DFT results

Q: What does DFT (r2SCAN) give for the lanthanum tungsten nitride LaWN₃ (C2/c)?
A: The cell volume per atom is 16.6 Å^3/atom.

Q: What does DFT (r2SCAN) give for ScCu₄Au intermetallic (F4̄3m)?
A: The cell volume per atom is 13.7 Å^3/atom.

Task: estimate the r²SCAN+rVV10 result for the lead oxide PbO (Cmce).
Answer: cell volume per atom 18.7 Å^3/atom
As measured, PbO (P4/nmm) has a volume of 19.88 Å³/atom (300 K, diffraction).

Q: What does DFT (r2SCAN) give for Pd₆In₂Bi intermetallic (P6̄2m)?
A: The cell volume per atom is 17.5 Å^3/atom.

Q: What does DFT (r2SCAN) give for Nb₂RhIrSn₂ intermetallic (Pm)?
A: The cell volume per atom is 19.7 Å^3/atom.

Q: What does DFT (r2SCAN) give for the barium indium ruthenium oxide Ba₂InRuO₆ (Fm3̄m)?
A: The cell volume per atom is 13.9 Å^3/atom.
As measured, Ba2InRuO6 (P-3m1) has a volume of 14.34 Å³/atom (diffraction).

Q: What does r²SCAN+rVV10 give for CsGeO₂SeTl (P1̄)?
A: The cell volume per atom is 24.9 Å^3/atom.

Task: estimate the r²SCAN+rVV10 result for Cl₆I₅Sb (P1̄).
Answer: cell volume per atom 35.5 Å^3/atom

Task: estimate the DFT (r2SCAN) result for the strontium palladium germanide Sr₂Pd₅Ge₃ (Ibam).
Answer: cell volume per atom 20.0 Å^3/atom

Task: estimate the DFT (r2SCAN) result for the niobium gallium antimonide Nb₅Ga₂Sb (I4/mcm).
Answer: cell volume per atom 17.7 Å^3/atom

Task: estimate the DFT (r2SCAN) result for La₂YPd₉ intermetallic (P4/mmm).
Answer: cell volume per atom 18.1 Å^3/atom

Task: estimate the r²SCAN+U result for Bi2Co2O7 (Fd-3m).
Answer: cell volume per atom 11.2 Å^3/atom

Task: estimate the DFT (r2SCAN) result for K₂O₈PbSe₂ (R3̄m).
Answer: cell volume per atom 15.2 Å^3/atom

Q: What does DFT (r2SCAN) give for the lithium platinum iridium oxide Li₄PtIrO₆ (C2)?
A: The cell volume per atom is 9.2 Å^3/atom.

Task: estimate the DFT (r2SCAN) result for SrIrAl₆ intermetallic (P4/mmm).
Answer: cell volume per atom 19.8 Å^3/atom

Task: estimate the DFT (r2SCAN) result for LiMgPd₂In₂ intermetallic (P3̄m1).
Answer: cell volume per atom 17.0 Å^3/atom

Q: What does r²SCAN+rVV10 give for Ba₂PdAu₃Bi₄ intermetallic (P4̄m2)?
A: The cell volume per atom is 28.0 Å^3/atom.

Q: What does r²SCAN+rVV10 give for Cl₄HfI₂In₂ (C2/m)?
A: The cell volume per atom is 32.9 Å^3/atom.

Q: What does r²SCAN+rVV10 give for C₁₁H₁₈O₃S₂ (C2)?
A: The cell volume per atom is 8.8 Å^3/atom.

Task: estimate the DFT (r2SCAN) result for D8m Si₃V₅.
Answer: cell volume per atom 13.0 Å^3/atom
In experiments on it, the volume is 13.21 Å³/atom (diffraction).

Task: estimate the r²SCAN+rVV10 result for the cadmium ruthenium chloride CdRuCl₆ (C2/m).
Answer: cell volume per atom 28.1 Å^3/atom

Q: What does DFT (r2SCAN) give for the barium calcium iridium oxide BaCa₂IrO₅ (Immm)?
A: The cell volume per atom is 13.9 Å^3/atom.

Q: What does DFT (r2SCAN) give for Y₅AgGa₂ intermetallic (I4/mcm)?
A: The cell volume per atom is 26.3 Å^3/atom.

Q: What does DFT (r2SCAN) give for PdSeTe (P2₁/m)?
A: The cell volume per atom is 22.7 Å^3/atom.

Q: What does DFT (r2SCAN) give for MnFeNi4 (C2/m)?
A: The cell volume per atom is 11.3 Å^3/atom.

Task: estimate the DFT (r2SCAN) result for LaPdPtIn (P-6m2).
Answer: cell volume per atom 22.1 Å^3/atom

Q: What does DFT (r2SCAN) give for MnRh₆Pt intermetallic (P4/mmm)?
A: The cell volume per atom is 13.9 Å^3/atom.

Q: What does r²SCAN+U give for KPb2PuBr8 (P2/m)?
A: The cell volume per atom is 37.8 Å^3/atom.

Q: What does DFT (r2SCAN) give for the cesium potassium yttrium fluoride Cs₃K₂YF₉ (P3̄m1)?
A: The cell volume per atom is 22.0 Å^3/atom.

Q: What does r²SCAN+rVV10 give for Cs2Pt3NpS6 (Fmmm)?
A: The cell volume per atom is 25.8 Å^3/atom.

Task: estimate the DFT (r2SCAN) result for the scandium zirconium antimonide Sc₂Zr₃Sb₃ (P6₃/mcm).
Answer: cell volume per atom 22.3 Å^3/atom

Task: estimate the DFT (r2SCAN) result for the titanium platinum arsenide Ti₆PtAs₂ (P6̄2m).
Answer: cell volume per atom 16.3 Å^3/atom